Simulation summary

Task: estimate the PET-MAD-S 1.6+D3(BJ) (machine-learned potential) result for AgNCO (P21/m, monoclinic).
Answer: volume 14.0 A^3/atom
Experiment gives it a volume of 14.89 Å³/atom (diffraction).

Task: estimate the hybrid DFT (HSE06) result for ordered LiInTe0.5Se1.5 (C2, monoclinic).
Answer: computed bandgap 2.38 eV

Q: What does PET-MAD-S 1.6 (machine-learned potential) give for ZnLaPtAu (R3m)?
A: The Voigt–Reuss–Hill shear modulus is 32.89 GPa, the Hill-averaged Young's modulus is 88.00 GPa, the single-crystal elastic constant C11 is 147.6 GPa, the single-crystal elastic constant C12 is 75.48 GPa, the single-crystal elastic constant C13 is 65.74 GPa and the single-crystal elastic constant C33 is 114.4 GPa.

Task: estimate the SevenNet-l3i5 (machine-learned potential) result for Ba2CdBi2 (Cmc21).
Answer: volume 42.3 A^3/atom

Q: What does DFT-PBEsol give for ZrHgSe2 (R-3m)?
A: The bulk elastic modulus is 23 GPa.

Q: What does PET-OMat-S (machine-learned potential) give for D019 Fe3Ga (P63/mmc, hexagonal) (-0.8% uniaxial strain along [0001])?
A: The volume is 12.1 A^3/atom.
When unstrained Fe3Ga (Pm-3m) is measured, the volume is 12.67 Å³/atom (diffraction).

Task: estimate the vdW-DF-cx result for the Hf-Pd compound Hf5Pd3 (P4/mmm, tetragonal) (on the lattice of Hf5Ni3).
Answer: mean density of states in a window of roughly ±0.2 eV centred on E_F 0.713 states/eV per atom

Task: estimate the PET-MAD-S 1.6 (machine-learned potential) result for Sc2SbTe (R3m, rhombohedral).
Answer: single-crystal elastic constant C44 40.59 GPa, Poisson's ratio (Voigt–Reuss–Hill average) 0.261, polycrystalline longitudinal elastic wave velocity v_l 4.619 km s⁻¹, S-wave velocity of the polycrystalline material 2.626 km s⁻¹ and Debye temperature from elastic constants 293.6 K

Q: What does DFT-PBEsol give for ordered ZnS0.5Se0.5 (I-42d, tetragonal) (-0.5% biaxial strain in the (110) plane)?
A: The volume is 20.6 A^3/atom.

Task: estimate the PET-OMat-S (machine-learned potential) result for VSiGe (P3212, trigonal) (remark: without LO-TO splitting).
Answer: maximum zone-center phonon frequency (no LO-TO splitting) 358 cm-1

Task: estimate the hybrid DFT (HSE06) result for lutetium gold oxide (LuAuO2) (R-3m, rhombohedral).
Answer: volume 15.9 A^3/atom

Q: What does DFT (LDA) give for K3ClBr2 (P-3m1, trigonal) (at 0.5 GPa)?
A: The computed direct band gap is 4.477 eV.